First-principles data

According to DFT-HSE06, Zr$_2$LiS$_4$ [P2/m, No. 10] has a density of electronic states g(E) within roughly 0.2 eV on either side of the Fermi level of 0.294 states/eV per atom. According to DFT-PBEsol, CaMgAgAlS$_4$ [I-4, No. 82] has an E$_f$ of -1.21 eV per atom. At the DFT-r2SCAN level, 211 MAX phase Ta$_2$AlC ((11-20) plane strained biaxially by -3%) (remark: without LO-TO splitting) shows a highest phonon wavenumber at q = 0 (without LO–TO splitting) of 724 cm^-1. According to DFT-r2SCAN, Y$_2$GeC [R-3m, No. 166] has a theoretical VBM–CBM gap of 0.00 eV. At the PET-OMAD-S (machine-learned potential) level, ordered Ti$_{0.5}$Zr$_{0.5}$TaSi [I4mm, No. 107] shows an E$_f$ of -0.66 eV per atom. According to HSEsol, Zr$_3$Rh$_2$PdAl$_3$ [P-62m, No. 189] has an average volume per atom of 16.9 Å^3/atom. According to DFT-r2SCAN, Mg2YAs2 [P-3m1] has a density of electronic states g(E) within roughly 0.2 eV on either side of the Fermi level of 0.315 states/eV per atom, a VRH shear modulus G of 42.68 GPa, an E$_{Hill}$ of 106.6 GPa, an elastic modulus C$_{11}$ of 120.0 GPa, an elastic modulus C$_{12}$ of 48.66 GPa and an elastic modulus C$_{13}$ of 45.30 GPa. According to DFT-PBEsol, SrZrPbO5 [P-1] has an E$_f$ of -2.36 eV per atom. According to DFT-PBEsol, ferroelectric orthorhombic hafnia (under uniaxial strain of -0.5% in the [100] direction) (remark: without LO-TO splitting) has a highest phonon wavenumber at q = 0 (without LO–TO splitting) of 726 cm^-1. When unstrained HfO2 (P21/c) is measured, the highest zone-centre phonon is 773 cm⁻¹ (Raman scattering). According to DFT-HSE06, LaSO [Cmce, No. 64] has a theoretical smallest direct gap of 3.073 eV. According to PBEsol+DMFT, MnPd2PtO6 [Cmmm] (+1.5% biaxial strain in the (001) plane, other dimensions held) has a theoretical VBM–CBM gap of 0.00 eV. According to DFT-PBEsol, AgCa$_2$GaSe$_4$ [I-42m, No. 121] has a hole effective mass m$_h$* harmonically averaged over directions of 2.168 m₀, an elastic modulus C$_{11}$ of 46.52 GPa, an elastic modulus C$_{12}$ of 42.12 GPa, an elastic modulus C$_{13}$ of 40.20 GPa and an elastic modulus C$_{33}$ of 56.65 GPa. At the DFT-PBEsol level, CaAg$_2$GeS$_4$ [I222, No. 23] (remark: without LO-TO splitting) shows a highest phonon wavenumber at q = 0 (without LO–TO splitting) of 382 cm^-1. According to DFT-r2SCAN, MgCu$_2$In [Fm-3m, No. 225] has a theoretical VBM–CBM gap of 0.00 eV. At the DFT-PBEsol level, ordered Ga$_{0.4}$Al$_{0.6}$As$_{0.6}$Sb$_{0.4}$ [Imm2, No. 44] ((001) plane strained biaxially by +3%) shows a lowest ω$_{opt}$(Γ) (< 0 if imaginary) of 51.27 cm^-1. According to HISS, AlZn [I4$_1$/amd, No. 141] has a theoretical VBM–CBM gap of 0.00 eV.